Computed values

hexagonal MoTiN₂ (P6̄m2, #187)
functional: DFT-PBE
remark: doubtful: it includes the strain energy of another functional's geometry
heat of formation: -0.94 eV/atom

tetragonal ordered Hf₀.₅Ti₀.₅O₂ (P4̄m2, #115)
functional: DFT-PBE
remark: doubtful
conduction-band effective mass: 1.13 mₑ

tetragonal WTaTe₈ (P422, #89), -1% strain applied along the [001] axis
functional: DFT-r2SCAN
mean atomic volume: 29.8 Å^3/atom

rhombohedral Bi₃As₅ (R3m, #160)
functional: MACE-MPA-0 (machine-learned potential)
remark: doubtful: it relaxed to a cell whose proportions differ from the given one's by over 8%
minimum optical phonon frequency ω_min at the Γ point (imaginary modes negative): 40.12 cm-1

TiRuO3 (R3c), at 7.5 GPa
functional: DFT-r2SCAN
hole effective mass (harmonic mean over directions): 0.917 mₑ

orthorhombic NbBiBa₂O₆ (Amm2, #38), external pressure of 7.5 GPa
functional: DFT-PBEsol
remark: doubtful: the k-mesh, or the interpolation on it, may be too coarse
mean atomic volume: 14.9 Å^3/atom

LiMgPtSn (F-43m)
functional: DFT-PBEsol
density of states N(E) averaged over approximately EF ± 0.2 eV: 0.270 states/eV per atom
avg. Fermi velocity vF: 9.738 10⁵ m/s
shear modulus (VRH average): 45.67 GPa
polycrystalline Young's modulus (Hill): 118.5 GPa
elastic tensor component C11: 125.7 GPa
elastic tensor component C12: 83.79 GPa

orthorhombic AgYSTe (Pmm2, #25), ε_biax = +2% in the (001) plane
functional: DFT-r2SCAN
hole effective mass (harmonic mean over directions): 0.664 mₑ
E_strained − E_unstrained: 5.957 meV per atom
average of the two in-plane principal stresses (tension taken as positive): 1.861 GPa

monoclinic AlFeBi₂O₆ (C2/m, #12), external pressure of 4 GPa
functional: PET-OMat-S (machine-learned potential)
mean atomic volume: 11.2 Å^3/atom

LiNbO3-type FeInO₃, ε_biax = -1% in the (112̄0) plane
functional: DFT-r2SCAN
remark: not the ground state
lattice constant a: 5.276 Å
unit-cell parameter c: 13.99 Å
mass density: 6.401 g cm⁻³
⟨dNN⟩: 1.974 Å
distance from oxygen to the closest atom in its first coordination shell: 1.934 Å
distance from O to its farthest first-shell neighbor: 2.248 Å

hexagonal Pt₂Si (P6₃/mmc, #194), external pressure of 3 GPa
functional: WC
density of states N(E) averaged over approximately EF ± 0.2 eV: 0.403 states/eV per atom

Ba2FeNbO6 (P4/mmm)
functional: DFT-r2SCAN
magnetic moment per atom: 0.47 Bohr magnetons per atom

GeBiSbTe₄, two-dimensional crystal, uniaxially strained by +3% along a shortest lattice vector
functional: PET-MAD-S 1.6 (machine-learned potential)
E_strained − E_unstrained: 4.392 meV per atom
in-plane uniaxial stress (+ tensile, − compressive): 2.034 N/m

hexagonal ordered Ge₀.₇₅Si₀.₂₅ (P6̄m2, #187), +3% axial strain along [0001] at fixed cross-section
functional: TPSS
remark: doubtful: the gap is so narrow that the bands may be crossed or inverted
calculated smallest direct gap: 0.354 eV

K (Im-3m)
functional: DFT-PBE
remark: doubtful
mean atomic volume: 72.0 Å^3/atom
experiment: volume = 71.77 Å³/atom (66 K, diffraction)

Cr3Si-type PtTi₃, +3% strain applied along the [111] axis
functional: PET-OMat-S (machine-learned potential)
mean atomic volume: 16.2 Å^3/atom
experiment: unstrained PtTi3 (Pm-3n): volume = 15.91 Å³/atom (diffraction)